When a neutral Ar interstitial in cubic BaZrO3 in Pm-3m (40-atom cell) is calculated with r2SCAN, the calculated width of the largest electronic gap close to EF is 3.166 eV and the calculated highest occupied to lowest unoccupied eigenvalue gap is 3.166 eV. When undoped BaZrO3 (Pm-3m) is measured, the band gap is 5.1 eV (powder, UV-vis diffuse reflectance).
We ran HISS on a tellurium substitutional on sulfur (Te_S) (site 4 of 4) in MgPb6S7 (magnesium lead sulfide) in #2 (1 in 14) and found that its calculated width of the largest electronic gap close to EF is 1.435 eV and its calculated highest occupied to lowest unoccupied eigenvalue gap is 1.435 eV.
When N substituting for C (site 2 of 2) in Si7C4Ge3 in R3 (12.5% N) is calculated with HSE06, the calculated width of the largest electronic gap close to EF is 1.102 eV and the calculated highest occupied to lowest unoccupied eigenvalue gap is 0.000 eV.
We ran optB86b-vdW on Hg substituting for Li in LiBeSb in Cmc21 (1 in 8) and found that its calculated width of the largest electronic gap close to EF is 0.590 eV and its calculated highest occupied to lowest unoccupied eigenvalue gap is 0.000 eV.
When F2MgMn2O8P2 in #2 is calculated with r2SCAN+rVV10, the calculated width of the largest electronic gap close to EF is 1.002 eV and the calculated highest occupied to lowest unoccupied eigenvalue gap is 1.002 eV.
When orthorhombic magnesium germanium nitride in #33 is calculated with SCAN, the calculated width of the largest electronic gap close to EF is 3.341 eV and the calculated highest occupied to lowest unoccupied eigenvalue gap is 3.341 eV. When MgGeN2 (Pna21) is measured, the band gap is 4.28 eV (film, optical transmittance).
We ran HSE06 on KCu2TaSe4 (potassium copper tantalum selenide) in #6 and found that its calculated width of the largest electronic gap close to EF is 2.545 eV and its calculated highest occupied to lowest unoccupied eigenvalue gap is 2.545 eV.
We ran CAM-B3LYP on a chlorine substitutional on iodine (Cl_I) in Cs2ThI6 (cesium thorium iodide) in #164 (1 in 18) and found that its calculated width of the largest electronic gap close to EF is 6.984 eV and its calculated highest occupied to lowest unoccupied eigenvalue gap is 6.984 eV.
When a scandium substitutional on lanthanum (Sc_La) in A-type lanthanum(III) oxide (1 in 18) is calculated with B3PW91, the calculated width of the largest electronic gap close to EF is 5.625 eV and the calculated highest occupied to lowest unoccupied eigenvalue gap is 5.625 eV. Experimentally, undoped La2O3 (P-3m1) has a band gap of 5.9 eV.
We ran HSE06 on a gallium substitutional on zinc (Ga_Zn) in anti-bixbyite zinc nitride (1 in 24) and found that its calculated width of the largest electronic gap close to EF is 0.676 eV and its calculated highest occupied to lowest unoccupied eigenvalue gap is 0.000 eV. In the lab, Zn3N2 (cubic anti-bixbyite, Ia-3) shows a band gap of 1.15 eV (film, optical transmittance and reflectance).
We ran PBEsol on Al3B4DyO12 in #155 and found that its calculated width of the largest electronic gap close to EF is 1.244 eV and its calculated highest occupied to lowest unoccupied eigenvalue gap is 0.000 eV.
When a sulfur substitutional on oxygen (S_O) (1-fold site) in rubidium indium molybdate in #164 (1 in 24) is calculated with TASK, the calculated width of the largest electronic gap close to EF is 3.877 eV and the calculated highest occupied to lowest unoccupied eigenvalue gap is 3.877 eV.
When a palladium substitutional on calcium (Pd_Ca) in brownmillerite-type dicalcium aluminate (1 in 8) is calculated with DD-r2SCANH, the calculated width of the largest electronic gap close to EF is 4.812 eV, the calculated highest occupied to lowest unoccupied eigenvalue gap is 4.812 eV, the total spin magnetic moment of the cell is 2 μB and the max. atomic spin moment ms is 1.454 μB.
We ran r2SCAN+D3(BJ) on LiSc2NbN4 (lithium scandium niobium nitride) in #42 and found that its calculated width of the largest electronic gap close to EF is 0.951 eV and its calculated highest occupied to lowest unoccupied eigenvalue gap is 0.951 eV.
We ran PBEsol on an iodine substitutional on chlorine (I_Cl) (site 1 of 2) in AuCl2Cs4H in #10 (1 in 8) and found that its calculated width of the largest electronic gap close to EF is 2.276 eV and its calculated highest occupied to lowest unoccupied eigenvalue gap is 2.276 eV.
When scheelite-type calcium tungsten oxide is calculated with LDA, the calculated width of the largest electronic gap close to EF is 4.040 eV and the calculated highest occupied to lowest unoccupied eigenvalue gap is 4.040 eV.
When a neutral interstitial copper atom (Cu_i) in MgNa4Se6Si2 in #5 (26-atom cell) is calculated with HSE06, the calculated width of the largest electronic gap close to EF is 2.770 eV and the calculated highest occupied to lowest unoccupied eigenvalue gap is 0.000 eV. Experiment gives undoped MgNa4Se6Si2 (C2) a band gap of 2.85 eV (UV-vis-NIR diffuse reflectance).
When a gallium substitutional on tin (Ga_Sn) (site 2 of 2) in Sn3Si5 (tin silicide) in #115 (1 in 12) is calculated with r2SCAN, the calculated width of the largest electronic gap close to EF is 0.277 eV and the calculated highest occupied to lowest unoccupied eigenvalue gap is 0.000 eV.
When an iodine substitutional on selenium (I_Se) (next to 1 Ga and 2 In) in GaIn3S2Se2 in #8 (1 in 6) is calculated with HSE06+D3(BJ), the calculated width of the largest electronic gap close to EF is 1.145 eV and the calculated highest occupied to lowest unoccupied eigenvalue gap is 0.000 eV.
When the neutral thallium self-interstitial (Tl_i) in O6SbTeTl in #149 (27-atom cell) is calculated with HSE06, the calculated width of the largest electronic gap close to EF is 2.195 eV and the calculated highest occupied to lowest unoccupied eigenvalue gap is 0.000 eV.
We ran HSE06 on SnZnSe2 (tin zinc selenide) in #59 and found that its calculated width of the largest electronic gap close to EF is 0.496 eV and its calculated highest occupied to lowest unoccupied eigenvalue gap is 0.496 eV.
We ran r2SCAN on a neutral H interstitial in KMgH9C2O10 in P-1 (46-atom cell) and found that its calculated width of the largest electronic gap close to EF is 3.774 eV and its calculated highest occupied to lowest unoccupied eigenvalue gap is 3.774 eV.
When a chlorine substitutional on sulfur (Cl_S) (site 7 of 9) in Hf3S9SeZr2 in #156 (1 in 27) is calculated with RS-DDH (remark: doubtful), the calculated width of the largest electronic gap close to EF is 0.667 eV, the total spin magnetic moment of the cell is 0.500 μB and the max. atomic spin moment ms is 0.109 μB.
We ran HSE06 on BaSnO3 in R-3 and found that its calculated width of the largest electronic gap close to EF is 4.416 eV and its calculated highest occupied to lowest unoccupied eigenvalue gap is 4.416 eV. Measurements on BaSnO3 (perovskite, Pm-3m) find a band gap of 3.1 eV.
We ran GW (G0W0 from HSE06) on a neutral sulfur monovacancy (V_S) in NaRhS2 (sodium rhodium sulfide) in #166 (28-atom cell) and found that its calculated width of the largest electronic gap close to EF is 2.008 eV and its calculated highest occupied to lowest unoccupied eigenvalue gap is 2.008 eV.
When the neutral lithium self-interstitial (Li_i) in lithium hydroxide in #129 (48-atom cell) is calculated with HSE06+D3(BJ), the calculated width of the largest electronic gap close to EF is 5.918 eV and the calculated highest occupied to lowest unoccupied eigenvalue gap is 0.000 eV.
When a barium substitutional on strontium (Ba_Sr) in α-strontium cyanamide in #62 (1 in 8) is calculated with HSE06, the calculated width of the largest electronic gap close to EF is 4.687 eV and the calculated highest occupied to lowest unoccupied eigenvalue gap is 4.687 eV.
When Cd4SSe3 in #38 is calculated with r2SCAN, the calculated width of the largest electronic gap close to EF is 1.087 eV and the calculated highest occupied to lowest unoccupied eigenvalue gap is 1.087 eV.
When a gold substitutional on magnesium (Au_Mg) in Ca3MgO4 (calcium magnesium oxide) in #47 (1 in 4) is calculated with BLYP+U, the calculated width of the largest electronic gap close to EF is 1.618 eV and the calculated highest occupied to lowest unoccupied eigenvalue gap is 0.203 eV.
When Li substituting for Hg in HgZn2S2Se in P3m1 (1 in 4) is calculated with LDA, the calculated width of the largest electronic gap close to EF is 1.131 eV and the calculated highest occupied to lowest unoccupied eigenvalue gap is 0.000 eV.
We ran DSH on a nitrogen substitutional on oxygen (N_O) (2-fold site) in Br2H2O2PbSr in #8 (1 in 16) and found that its calculated width of the largest electronic gap close to EF is 3.530 eV, its calculated highest occupied to lowest unoccupied eigenvalue gap is 3.530 eV, its total spin magnetic moment of the cell is 1 μB and its max. atomic spin moment ms is 0.612 μB.
When a neutral tellurium monovacancy (V_Te) (site 3 of 7) in Cd2Hg3Zn2Te7 (cadmium mercury zinc telluride) in #8 (42-atom cell) is calculated with HSE06, the calculated width of the largest electronic gap close to EF is 0.630 eV and the calculated highest occupied to lowest unoccupied eigenvalue gap is 0.630 eV.